Computed values

crystal, symmetry, system, measured, method, remark, result
tetragonal Co2LaGe2, I4/mmm, -, -, r2SCAN, -, elongation of the equilibrium crystal shape 1; equilibrium crystal shape (ECS) flatness 1.45; ⟨γ⟩_Wulff 1.25 J/m2; 5 nm particle formation energy -0.357 eV atom⁻¹; sphericity Ψ of the equilibrium particle shape 0.91
orthorhombic TcNd2N3, Immm, -, -, r2SCAN, -, bulk modulus B 175 GPa
AgCd2InS4, Pmn21, -, -, HSE06, -, calculated minimum direct energy gap 1.89 eV; calculated band gap with SOC 1.89 eV
Ag2ZnSiTe4, I-42m, (102) surface, -, r2SCAN, -, "r2SCAN E_ads(H2O, molecular) -0.85 eV"
Mg2Ag6Al, P42/mnm, -, -, r2SCAN, -, density 7.79 g cm⁻³; energy above the convex hull of competing phases 2 meV atom⁻¹; cohesive energy Ec 2.82 eV atom⁻¹; DOS at EF 0.22 per eV per atom
fct PtCo, -, (101)-oriented surface, -, r2SCAN, -, surface energy 1.83 J/m2
monoclinic Ag2Ba2Te3, C2/m, "(10-1)-oriented surface, slab: large", -, "learned potential, on a structure that it relaxed and DFT didn't", -, "CO adsorption energy from a machine learning potential (structure relaxed with that potential, not DFT) -0.31 eV"
orthorhombic SnCaSr, Pnma, -, -, "HSE06 with spin-orbit coupling where it matters, at 300 K", -, hole density-of-states effective mass (HSE06) 0.81 mₑ
tetragonal Ti2Ca3O7, I4/mmm, -, -, r2SCAN, -, V/N 12.0 Å3/atom
orthorhombic Be2ZnS3, Cmc21, -, -, r2SCAN, -, density 3.10 g cm⁻³; energy above the convex hull of competing phases 13 meV atom⁻¹; cohesive energy Ec 4.11 eV atom⁻¹
orthorhombic HgNaAsO4, Cmcm, -, -, r2SCAN, the crystal is unstable, energy required to liberate one O2 molecule 0.88 eV per molecule
Hf2Ta2C3, C2/m, interstitial Cl, -, r2SCAN, -, Cl binding energy (one added atom) -1.76 eV; lattice volume expansion due to a single chlorine interstitial 12.0 Å^3; Cl-induced change in net cell magnetic moment (one atom added) 0.00 μB
rhombohedral Zn8SO15, R3, -, -, DD-r²SCANH with spin-orbit coupling, -, calculated bandgap 4.88 eV
hexagonal AlTi2O, P63/mmc, -, -, r2SCAN, -, density 4.50 g cm⁻³; energy above the convex hull of competing phases 64 meV atom⁻¹; cohesive energy Ec 5.55 eV atom⁻¹; DOS at EF 0.60 per eV per atom
monoclinic Cr2Mg28BiCaO32, C2/m, -, -, r²SCAN+U, -, density 4.03 g cm⁻³; energy above the convex hull of competing phases 172 meV atom⁻¹
Mg3ZnTe4, I-42m, (103) surface, -, r²SCAN+rVV10, -, surface energy 0.55 J/m2
orthorhombic Ga4Ca3O9, Cmm2, (110)-oriented surface, -, r2SCAN, -, surface energy 1.35 J/m2
orthorhombic Sc2SiAs, Cmcm, -, -, r2SCAN, -, G 62 GPa; Young's modulus 153 GPa
monoclinic Mo4Y2O15, P21/c, -, -, HSE06, -, calculated minimum direct energy gap 4.86 eV
rhombohedral Pt4La3Ca3, R-3, -, -, r²SCAN+rVV10, -, E_form -0.96 eV atom⁻¹
cubic SnZnNi, F-43m, "(111)-oriented surface, nonmagnetic calculation", -, r2SCAN, -, surface energy 1.07 J/m2
SrCdO2, Pnma, -, -, r2SCAN, -, r2SCAN electronic dielectric constant 4.49
orthorhombic NiSO4, Cmcm, -, -, r²SCAN+U+rVV10, -, bulk modulus B 99 GPa
Co2N, Pnnm, -, -, r2SCAN, -, bulk modulus B 197 GPa
YMg2Rh3, P-3m1, -, -, r2SCAN, -, E_form -0.63 eV atom⁻¹
tetragonal ZnNaAs, P4/nmm, -, -, HSE06, -, calculated bandgap 1.24 eV
tetragonal Cd2HgMgTe4, I-4, -, -, r²SCAN+rVV10, -, E_form -0.55 eV atom⁻¹
orthorhombic VNiTe2, Pmna, -, -, r²SCAN+rVV10, -, magnetization M 0.00 μB/atom
ZrS3, P21/m, -, "optical gap 2.17 eV (monoclinic, single crystal, optical transmission)", G0W0 with spin-orbit coupling, -, calculated bandgap 2.26 eV
orthorhombic GaBaF5, P212121, -, volume 14.02 Å³/atom (diffraction), r2SCAN, -, V/N 13.9 Å3/atom
trigonal Ru3Sr6O14, P3, -, -, r²SCAN+rVV10, -, bulk modulus B 55 GPa
hexagonal PdTe, -, -, volume 21.17 Å³/atom (diffraction), r²SCAN+rVV10, -, V/N 21.4 Å3/atom